| Compound | Space group | Case | Method | Remark | Result | measured |
|---|---|---|---|---|---|---|
| defect chalcopyrite manganese gallium selenide | - | +1% uniaxial deformation along [001] | DFT-HSE06 | - | calculated VBM–CBM gap 2.49 eV | unstrained MnGa2Se4 (defective chalcopyrite, I-4): band gap = 2.67 eV (single crystal, 0 K, temperature-dependent optical absorption) |
| CaNiF$_6$ | R$\bar{3}$, #148 | - | SCAN+rVV10 | - | atomic volume 12.2 A^3/atom | - |
| CaPb$_2$S$_3$ | P$\bar{3}$m1, #164 | - | DFT-HSE06 | - | second-order elastic constant C$_{33}$ 93.95 GPa; second-order elastic constant C$_{44}$ 45.84 GPa; Voigt-Reuss-Hill Poisson ratio ν$_{VRH}$ 0.255; longitudinal wave speed c$_L$ in a polycrystal 4.171 km/s; v$_t$ (polycrystal) 2.392 km/s; θ$_D$^el 268.5 K | - |
| VZnCd$_2$Pb$_3$ | C2/m, #12 | - | DFT-PBEsol | not the ground state | atomic volume 24.2 A^3/atom | - |
| C$_6$H$_{11}$NO$_5$ | P1, #1 | P = 1 GPa | vdW-DF3-opt1 | - | atomic volume 7.5 A^3/atom | C6H11NO5 (P1) at ambient pressure: volume = 8.15 Å³/atom (150 K, diffraction) |
| Hf$_2$FeIn | P4/mmm, #123 | - | DFT (LDA) | doubtful: it relaxed to a cell whose proportions differ from the given one's by over 8% | enthalpy of formation -0.30 eV/atom | - |
| Ag$_3$AuIn$_8$ | P422, #89 | - | HSE12 | - | N(E) within ~0.4 eV of E$_F$ 0.301 states/eV per atom | - |
| zinc metagermanate (ZnGeO$_3$) | Pnma, #62 | - | SevenNet-l3i5+D3(BJ) (machine-learned potential) | - | enthalpy of formation -1.54 eV/atom | - |
| CeAu2Sn2 intermetallic | #139 | - | DFT-r2SCAN | - | atomic volume 24.5 A^3/atom | - |
| EuCo$_4$As$_3$ | P4/mmm, #123 | using the EuCo$_4$P$_3$ cell parameters | DFT-r2SCAN | - | N(E) within ~0.2 eV of E$_F$ 0.459 states/eV per atom; spin polarisation near the Fermi level 8.16 %; largest atomic spin magnetic moment 6.448 μB | - |
| AuCd$_2$InSe$_4$ | Cm, #8 | - | DFT-PBEsol | - | enthalpy of formation -0.39 eV/atom | - |
| U$_2$TlSe$_6$ | Immm, #71 | (001) plane strained biaxially by +2.4% | DFT-r2SCAN | doubtful | strain energy E$_s$ 8.776 meV per atom; average in-plane normal stress (+ tensile, − compressive) 2.086 GPa | - |
| In$_2$GaAl$_5$N$_8$ | Cm, #8 | - | DFT-PBEsol | - | lowest zone-centre optic mode frequency (negative when imaginary) 89.48 cm⁻¹; average ε$_∞$ 5.463; orientationally averaged refractive index in the long-wavelength limit 2.337 | - |
| VZrPt2S8 | P3m1 | - | PBEsol+DMFT | - | largest screened d-shell local moment in the paramagnetic phase 1.103 μB; max. d-shell μ$_{inst}$ 1.985 μB; m*/m$_{band}$ 1.901 | - |
| Li$_2$ZnSiSe$_2$Te$_2$ | C2, #5 | - | rMGGAC | - | hole effective mass (harmonic mean over directions) 1.071 m_e | - |
| Au$_2$ZnGa$_3$ | Pn$\bar{3}$m, #224 | - | optPBE-vdW | - | atomic volume 20.2 A^3/atom | - |